Simulation summary

Calculations on Cs2HgSnTe4 (I-42m) (temperature: 300) with HSE06 yield a lattice contribution to the thermal conductivity at 300 K, maximum over all directions (Boltzmann transport, HSE06) of 0.82 W/(m K), an isotopically pure mean κ$_{L}$ at 300 K (HSE06, BTE) of 0.46 W/(m K), a four-phonon scattering rate normalized to the total rate for heat-carrying phonons at 300 K (BTE at the HSE06 level) of 14.9 %, a phonon mean free path at 50% cumulative lattice thermal conductivity at 300 K (BTE, HSE06) of 8.4 nm, an a-axis lattice thermal conductivity at 300 K (BTE, HSE06) of 0.28 W/(m K) and a HSE06 phonon thermal conductivity in the b direction at 300 K from Boltzmann transport theory of 0.28 W/(m K).
With HSE06, we obtain for CsSrAsO$_{3}$ (No. 198) (temperature: 300) a lattice contribution to the thermal conductivity at 300 K, maximum over all directions (Boltzmann transport, HSE06) of 0.63 W/(m K), an isotopically pure mean κ$_{L}$ at 300 K (HSE06, BTE) of 0.63 W/(m K), a four-phonon scattering rate normalized to the total rate for heat-carrying phonons at 300 K (BTE at the HSE06 level) of 14.7 %, a phonon mean free path at 50% cumulative lattice thermal conductivity at 300 K (BTE, HSE06) of 19.6 nm, an a-axis lattice thermal conductivity at 300 K (BTE, HSE06) of 0.63 W/(m K) and a HSE06 phonon thermal conductivity in the b direction at 300 K from Boltzmann transport theory of 0.63 W/(m K).
With HSE06, we obtain for BiNiO3 (P-1) (temperature: 300) (remark: without scattering by spins) a lattice contribution to the thermal conductivity at 300 K, maximum over all directions (Boltzmann transport, HSE06) of 2.84 W/(m K), an isotopically pure mean κ$_{L}$ at 300 K (HSE06, BTE) of 2.30 W/(m K), an a-axis lattice thermal conductivity at 300 K (BTE, HSE06) of 2.63 W/(m K), a HSE06 phonon thermal conductivity in the b direction at 300 K from Boltzmann transport theory of 2.04 W/(m K) and a κ$_{L}$,c (300 K, BTE, HSE06) of 2.18 W/(m K).
With HSE06, we obtain for chalcopyrite zinc tin nitride (temperature: 300) a lattice contribution to the thermal conductivity at 300 K, maximum over all directions (Boltzmann transport, HSE06) of 51.93 W/(m K), an isotopically pure mean κ$_{L}$ at 300 K (HSE06, BTE) of 55.16 W/(m K), a four-phonon scattering rate normalized to the total rate for heat-carrying phonons at 300 K (BTE at the HSE06 level) of 4.7 %, a phonon mean free path at 50% cumulative lattice thermal conductivity at 300 K (BTE, HSE06) of 178.1 nm, an a-axis lattice thermal conductivity at 300 K (BTE, HSE06) of 45.02 W/(m K) and a HSE06 phonon thermal conductivity in the b direction at 300 K from Boltzmann transport theory of 45.02 W/(m K).
With HSE06, we obtain for aluminum orthotantalate (No. 60) (temperature: 300) a lattice contribution to the thermal conductivity at 300 K, maximum over all directions (Boltzmann transport, HSE06) of 13.75 W/(m K), an isotopically pure mean κ$_{L}$ at 300 K (HSE06, BTE) of 11.27 W/(m K), a four-phonon scattering rate normalized to the total rate for heat-carrying phonons at 300 K (BTE at the HSE06 level) of 3.9 %, a phonon mean free path at 50% cumulative lattice thermal conductivity at 300 K (BTE, HSE06) of 48.4 nm, an a-axis lattice thermal conductivity at 300 K (BTE, HSE06) of 13.75 W/(m K) and a HSE06 phonon thermal conductivity in the b direction at 300 K from Boltzmann transport theory of 7.52 W/(m K). As measured, AlTaO4 (C2/m) has a thermal conductivity of 3.9 W/(m K) (polycrystal, 94.5% dense, 298 K, laser flash with DSC heat capacity).
With HSE06, we obtain for gallium antimonate (No. 109) (temperature: 300) a lattice contribution to the thermal conductivity at 300 K, maximum over all directions (Boltzmann transport, HSE06) of 28.60 W/(m K), an isotopically pure mean κ$_{L}$ at 300 K (HSE06, BTE) of 25.72 W/(m K), a four-phonon scattering rate normalized to the total rate for heat-carrying phonons at 300 K (BTE at the HSE06 level) of 3.0 %, a phonon mean free path at 50% cumulative lattice thermal conductivity at 300 K (BTE, HSE06) of 66.6 nm, an a-axis lattice thermal conductivity at 300 K (BTE, HSE06) of 23.90 W/(m K) and a HSE06 phonon thermal conductivity in the b direction at 300 K from Boltzmann transport theory of 23.90 W/(m K).
With HSE06, we obtain for nickel(II) chlorate (No. 14) (temperature: 300) (remark: without scattering by spins) a lattice contribution to the thermal conductivity at 300 K, maximum over all directions (Boltzmann transport, HSE06) of 3.02 W/(m K), an isotopically pure mean κ$_{L}$ at 300 K (HSE06, BTE) of 2.31 W/(m K), an a-axis lattice thermal conductivity at 300 K (BTE, HSE06) of 3.00 W/(m K), a HSE06 phonon thermal conductivity in the b direction at 300 K from Boltzmann transport theory of 1.53 W/(m K) and a κ$_{L}$,c (300 K, BTE, HSE06) of 2.37 W/(m K).
With HSE06, we obtain for AlWO$_{4}$ (No. 12) (temperature: 300) a lattice contribution to the thermal conductivity at 300 K, maximum over all directions (Boltzmann transport, HSE06) of 44.39 W/(m K), an isotopically pure mean κ$_{L}$ at 300 K (HSE06, BTE) of 32.09 W/(m K), a four-phonon scattering rate normalized to the total rate for heat-carrying phonons at 300 K (BTE at the HSE06 level) of 2.6 %, a phonon mean free path at 50% cumulative lattice thermal conductivity at 300 K (BTE, HSE06) of 69.7 nm, an a-axis lattice thermal conductivity at 300 K (BTE, HSE06) of 24.49 W/(m K) and a HSE06 phonon thermal conductivity in the b direction at 300 K from Boltzmann transport theory of 44.39 W/(m K).